DFT results

- Pb2SeTe (space group I41/amd), (100) surface, 9.4 Å film: HISS+SOC calculated Eg 0.3 eV [expt.: bulk PbSe0.5Te0.5 (alloy, Fm-3m): band gap = 0.3 eV (300 K, optical gap)]
- trigonal Pt₇Rh₂ (space group P3̄1m, No. 162), neutral vacant Rh site, 27-atom cell, Rh-rich growth conditions: HSE06 (remark: doubtful: it includes the strain energy of another functional's geometry) defect formation energy 0.8 eV
- CsNa2AgO2 (space group Fmmm): DD-RSH-CAM calculated Eg 4.4 eV
- rhombohedral AlGa₃P₃Sb(112̄0) (space group R3m, No. 160), thickness t = 7.9 Å: sX-LDA conduction band minimum below the vacuum level 4.2 eV
- monoclinic NbTaO₅ (space group C2, No. 5), substitutional N impurity at the O site (site 1 of 6), substituted fraction x = 1/30: PBEsol total spin magnetic moment of the cell 1 μ_B, largest on-site spin moment 0.600 μ_B
- tetragonal Pd₂ZrMg (space group P4/mmm, No. 123): HSEsol N(E) within ~0.2 eV of EF 0.554 states/eV per atom, Fermi velocity averaged over the Fermi surface 5.376 10⁵ m/s
- monoclinic Pb₈S₆SeTe (space group P2/m, No. 10), substitutional Li impurity at the Pb site (site 3 of 4), substituted fraction x = 1/16: MACE-MPA-0 (machine-learned potential) substitution energy -0.8 eV
- tetragonal WVSi₄(110) (space group P4/mmm, No. 123), thickness t = 9.0 Å: r2SCAN mean nearest-neighbor separation 2.515 Å, slab thickness d between the centres of the outermost atoms 6.828 Å, min. internuclear distance 2.441 Å
- monoclinic zinc selenide (space group Cm, No. 8), substitutional Cu impurity at the Zn site (site 3 of 6), substituted fraction x = 1/18: r2SCAN lattice parameter a 6.920 Å, lattice constant b 3.996 Å, lattice parameter c 19.75 Å, average nearest-neighbor distance at the 4-coordinate dopant site 2.404 Å, ΔV/V (per-atom volumes) -0.628 %
- tetragonal ZnNiAs(001) (space group P4/nmm, No. 129), thickness t = 16.6 Å: r2SCAN work function 4.5 eV
- tetragonal NiTiHfSi₂ (space group I4̄m2, No. 119): HSE06 calculated Eg 0.0 eV
- monoclinic BaTeSe₂(001) (space group C2/c, No. 15), thickness t = 10.8 Å: HSE06 (remark: doubtful: it includes the strain energy of another functional's geometry) surface energy per unit area 0.1 J m⁻²
- monoclinic Hg₂Cd₃Te₅ (space group Cm, No. 8), substitutional Sb impurity at the Te site (site 2 of 5), substituted fraction x = 1/15: HSE06 (remark: doubtful: it includes the strain energy of another functional's geometry) substitution energy 1.8 eV
- rhombohedral Cu₂Pt₂Co (space group R3m, No. 160): MACE-MPA-0 (machine-learned potential) min. optical phonon freq. at Γ (imag. as negative) 43.81 cm-1
- orthorhombic NiCo₃Fe₄ (space group Pmmm, No. 47), neutral vacant Fe site (next to 6 Co and 2 Ni), periodic cell with 32 atoms: N12 N(E) within ~0.4 eV of EF 0.991 states/eV per atom, DOS spin polarization near EF -71.03 %, total spin magnetic moment of the cell 62.71 μ_B, largest on-site spin moment 2.692 μ_B
- rhombohedral RuLaCa₂O₆ (space group R3̄, No. 148), substitutional Co impurity at the Ru site, substituted fraction x = 1/4: HSE06 calculated E_LUMO − E_HOMO 1.355 eV, largest on-site spin moment 2.213 μ_B
- orthorhombic ScLa₃O₆(010) (space group Amm2, No. 38), thickness t = 14.0 Å: HSE12s+SOC (remark: doubtful: the cell's symmetry or starting geometry may have kept it from a lower structure) calculated Eg 3.9 eV
- monoclinic ZnCaP(110) (space group C2/m, No. 12), thickness t = 14.9 Å: PET-OMAD-S (machine-learned potential) surface energy per unit area 1.0 J m⁻²
- TlHgCl, thin (100)-oriented layer, approximately 9 Å thick, indexed in the ordered unit cell, with Br on the outermost Cl sites: HISS ionization potential 5.3 eV
- rhombohedral RuY₃O₆ (space group R3̄, No. 148), neutral Cu in an interstitial position, periodic cell with 40 atoms: PBEsol maximum change in position of a host atom 0.227 Å
- tetragonal IrMnCaGe₂ (space group I4̄m2, No. 119), substitutional Ni impurity at the Ir site, Ni doping level: 11.1%: PBEsol N(E) within ~0.4 eV of EF 0.492 states/eV per atom, DOS spin polarization near EF -18.70 %, total spin magnetic moment of the cell 22.73 μ_B, largest on-site spin moment 2.665 μ_B
- hexagonal GaAu₂Y₃Mg₃(101̄0) (space group P6̄2m, No. 189), thickness t = 13.1 Å: PBEsol work function 3.3 eV
- wadsleyite (magnesium orthosilicate), substitutional Sb impurity at the Si site, substituted fraction x = 1/4: LDA total spin magnetic moment of the cell 0.933 μ_B, largest on-site spin moment 0.205 μ_B
- Sc6IrCo5 (space group Cmmm), (010) surface, 19.7 Å film: BEEF-vdW net magnetic moment μ 0.1 μB per atom